r2SCAN meta-GGA gives HfNi4Sn (F-43m, cubic) (-1% biaxial strain parallel to (001)) an atomic volume of 13.2 Å³/atom.

GFN1-xTB (tight binding) gives Ge3Si7 (Imm2, orthorhombic) (+1.5% biaxial strain parallel to (001)) an atomic volume of 23.0 Å³/atom.

rev-vdW-DF2 predicts that GaB7P8 (Pmm2, orthorhombic) has an atomic volume of 16.9 Å³/atom.

DFT (PBEsol) gives ZrHfO4 (P21/c) (-1.5% uniaxial strain along [001]) an atomic volume of 12.5 Å³/atom.

rVV10 predicts that WMo3Te8 (Imm2, orthorhombic) (+1.5% strain applied along the [001] axis) has an atomic volume of 26.8 Å³/atom.

DFT (PBEsol) gives InGa2N3 (C222, orthorhombic) an atomic volume of 12.6 Å³/atom.

DFT (PBEsol) gives Sc2In2YN5 (R3m, rhombohedral) an atomic volume of 12.3 Å³/atom.

GFN1-xTB (tight binding) predicts that Ni4GeSi3 (P21, monoclinic) (-1.5% biaxial strain parallel to (001)) (remark: doubtful: it relaxed to a cell whose proportions differ from the given one's by over 8%) has an atomic volume of 13.7 Å³/atom.

DFT (PBE) predicts that SiGe (P3m1, trigonal) has an atomic volume of 22.1 Å³/atom.

DFT (PBEsol) predicts that Pt2AuAg (P2/m, monoclinic) has an atomic volume of 15.7 Å³/atom.

PBE+D3(BJ) gives CdZn4Se5 (I-4m2, tetragonal) an atomic volume of 24.3 Å³/atom.

r2SCAN meta-GGA predicts that PbNbO3 (Pm-3m, cubic) has an atomic volume of 13.4 Å³/atom.

PET-OMAD-S (machine-learned potential) gives Si5CGe4 (I-4m2, tetragonal) (+2% biaxial strain parallel to (001)) an atomic volume of 19.0 Å³/atom.

MACE-MPA-0 (machine-learned potential) gives PbSiGe2 (P3m1, trigonal) an atomic volume of 26.5 Å³/atom.

DFT (PBEsol) gives greenockite (CdS) (+2% strain applied along the [11-20] axis) an atomic volume of 24.7 Å³/atom. Experimentally, unstrained CdS (P63mc) has a volume of 25.12 Å³/atom (diffraction).

DFT (PBEsol) predicts that HfNbCN (P21/m) has an atomic volume of 11.3 Å³/atom.

CHGNet 0.3.0+D3(BJ) (machine-learned potential) gives Sc2InN3 (P-3m1, trigonal) (+2% strain applied along the [0001] axis) an atomic volume of 11.7 Å³/atom.

DFT (PBE) gives bcc Ir an atomic volume of 15.1 Å³/atom. In the lab, Ir (Fm-3m) shows a volume of 14.15 Å³/atom (diffraction).

GFN1-xTB (tight binding) gives SnSiGe2 (P-4m2) (+1.2% uniaxial strain along [001]) an atomic volume of 25.5 Å³/atom.

PBE+D3 predicts that MgZnO2 (Pm, monoclinic) has an atomic volume of 12.2 Å³/atom.

PET-OMAD-S (machine-learned potential) gives HgZnTe2 (P3m1, trigonal) (+0.75% biaxial strain parallel to (0001)) an atomic volume of 31.5 Å³/atom.

PET-OMat-S (machine-learned potential) predicts that Au8O3S (P-42m, tetragonal) (-0.8% biaxial strain parallel to (001)) has an atomic volume of 19.5 Å³/atom.

PET-MAD-S 1.6 (machine-learned potential) predicts that MgAg2In (Fm-3m) (-1.5% uniaxial strain along [111]) has an atomic volume of 18.6 Å³/atom.

DFT (PBEsol) gives Sc3GaAl2N6 (Amm2, orthorhombic) (-1.2% biaxial strain parallel to (100)) an atomic volume of 11.5 Å³/atom.

DFT-LDA gives ZrTaAlC (P-3m1, trigonal) an atomic volume of 15.2 Å³/atom.

r2SCAN+D3(BJ) predicts that PbSi4C5 (P3m1, trigonal) has an atomic volume of 11.7 Å³/atom.

PBE+D3(BJ) gives Al4P2BiSb (Pmm2, orthorhombic) (-1.2% strain applied along the [010] axis) an atomic volume of 25.1 Å³/atom.

DFT (PBEsol) gives CoAg3Cu2Sn6 (P-3m1, trigonal) (+3% strain applied along the [11-20] axis) an atomic volume of 20.0 Å³/atom.

vdW-DF-cx predicts that TiWO5 (I4mm) (at 1.5 GPa) has an atomic volume of 17.3 Å³/atom.

DFT (PBEsol) gives Gd2AuAs4 (P-4m2) an atomic volume of 21.4 Å³/atom.

DFT-LDA gives CuAlCl2Br2 (Cm, monoclinic) (-1% strain applied along the [010] axis) an atomic volume of 21.9 Å³/atom.

GFN1-xTB (tight binding) gives alpha-Ga2O3 (R-3c) (-1% uniaxial strain along [0001]) an atomic volume of 10.4 Å³/atom. In experiments on unstrained Ga2O3 (C2/m), the volume is 10.44 Å³/atom (273 K, diffraction).